DFT results

Q: What does r²SCAN give for CaMnN<sub>2</sub> in #166?
A: The volume is 11 Å³/atom.

Task: estimate the GGA-PBE result for K<sub>2</sub>NaYF<sub>6</sub> in #225.
Answer: bulk modulus 34 GPa

Q: What does HSE give for TlZnBr3 in Pm-3m?
A: The calculated band gap is 1.6 eV.

Q: What does r²SCAN give for LiCuGe in P63/mmc?
A: The volume is 14 Å³/atom.

Q: What does a Pourbaix diagram (r2SCAN, with tabulated energies of ions and oxides) give for La<sub>4</sub>Ag<sub>6</sub>O<sub>4</sub>Se<sub>5</sub> in #139?
A: The largest share of its atoms other than O and H that dissolve or leave as gas at pH 7 from −0.7 to 0.7 V is 60 %, the volume of the solids with oxygen that it turns into where it is least stable at pH 7 from −0.7 to 0.7 V, over its own is 0.0 and the largest driving force to decompose in water at pH 7 from −0.7 to 0.7 V is 0.36 eV per atom.

Q: What does r2SCAN+rVV10 give for Lu<sub>2</sub>OCl in #164?
A: The volume is 19 Å³/atom.

Task: estimate the r²SCAN result for BaFeCl<sub>5</sub> in #15.
Answer: volume 26 Å³/atom

Q: What does r²SCAN give for CeRhPt in #74?
A: The volume is 19 Å³/atom.

Task: estimate the r²SCAN result for HgBF<sub>4</sub> in #5.
Answer: volume 15 Å³/atom

Q: What does r2SCAN+D4 give for N<sub>2</sub>S<sub>4</sub>O<sub>4</sub> in #2 (without spin polarization)?
A: The calculated least direct gap is 1.65 eV.

Task: estimate the r²SCAN result for Tl2CO3·H2O in P1.
Answer: formation energy -1.1 eV/atom

Q: What does HSE06+D3 give for CaSnCl<sub>4</sub> in #12?
A: The calculated least direct gap is 3.90 eV, the density is 2.97 g/cm³ and the energy above competing phases is 55 meV/atom.

Q: What does r²SCAN give for TiCrAs in #189?
A: The formation energy is -0.6 eV/atom.

Q: What does r2SCAN+rVV10 give for MnSnSe<sub>2</sub>Cl in #12?
A: The density is 5.17 g/cm³, the energy above competing phases is 63 meV/atom, the cohesive energy is 3.58 eV/atom and the states at Fermi level is 0.29 per eV per atom.

Q: What does r²SCAN give for In<sub>3</sub>GaS<sub>4</sub> in #8 (remark: the crystal is unstable)?
A: The energy to give off solid S is 1.38 eV per S atom.

Task: estimate the r²SCAN result for ScHfZr in #59.
Answer: formation energy 0.0 eV/atom

Task: estimate the r²SCAN result for Y<sub>3</sub>Ni<sub>2</sub>Al<sub>2</sub>Si<sub>2</sub> in #38.
Answer: magnetic moment 0.0 μB/atom

Q: What does r2SCAN+rVV10 with independent particles and HSE06's gap, at long wavelengths give for Ga<sub>4</sub>SeS<sub>5</sub> in #25 (gap: HSE06, wavelength: 589, thickness: 500)?
A: The long-wave refractive index by independent particles is 2.42 and the long-wave birefringence by independent particles is 0.080.

Task: estimate the r²SCAN result for EuBe<sub>3</sub>Al<sub>2</sub>O<sub>7</sub> in #8.
Answer: density 4.70 g/cm³, energy above competing phases 61 meV/atom and cohesive energy 6.21 eV/atom

Q: What does r²SCAN give for TlPb3PrTe5 in R3m (remark: 4f levels left out)?
A: The calculated band gap is 0.4 eV.

Task: estimate the GGA-PBE result for Rh3Pd2In6 in P4/mmm.
Answer: density 9.81 g/cm³, energy above competing phases 23 meV/atom, cohesive energy 3.90 eV/atom and states at Fermi level 0.56 per eV per atom

Task: estimate the HSE result for Mo<sub>2</sub>Be<sub>10</sub>C<sub>7</sub> in #166.
Answer: band gap by HSE06 0.00 eV

Task: estimate the r2SCAN+rVV10 result for RbTaS3 in P63mc.
Answer: density 4.67 g/cm³, energy above competing phases 18 meV/atom and cohesive energy 4.99 eV/atom

Task: estimate the r²SCAN result for FeNi<sub>3</sub>Al<sub>2</sub>Si<sub>2</sub> in #4.
Answer: density 6.18 g/cm³, cohesive energy 4.91 eV/atom and states at Fermi level 0.274 per eV per atom